Within CHGNet 0.3.0 (machine-learned potential), CaZrGeO₅ [C2/c, no. 15] is found to have a mean atomic volume of 14.0 Å³/atom. Zn₆S₅Se [C2/m, no. 12] was studied in r2SCAN, where its mean atomic volume equals 16.6 Å³/atom. Within PBEsol, Au₃Si [I4/mcm, no. 140] is found to have a mean atomic volume of 16.6 Å³/atom. Li2AuCuTe2 [P-6m2] was studied in MACE-MPA-0 (machine-learned potential), where its mean atomic volume equals 22.2 Å³/atom. Within PBEsol+D3, Hg5MgS4Te2 [P3m1] is found to have a mean atomic volume of 27.1 Å³/atom. When unstrained ZrPdSn (F-43m) is measured, the volume is 21.05 Å³/atom (diffraction). Within optB88-vdW, half-Heusler ZrPdSn (-1% equibiaxial strain in (111)) is found to have a mean atomic volume of 21.6 Å³/atom. Within PBEsol, AgCu₂SbS₄ [I-42m, no. 121] is found to have a mean atomic volume of 20.2 Å³/atom. Within LDA, Pb₂SeTe [Pmm2, no. 25] (ε_[010] = +2.4%, uniaxial) is found to have a mean atomic volume of 30.6 Å³/atom.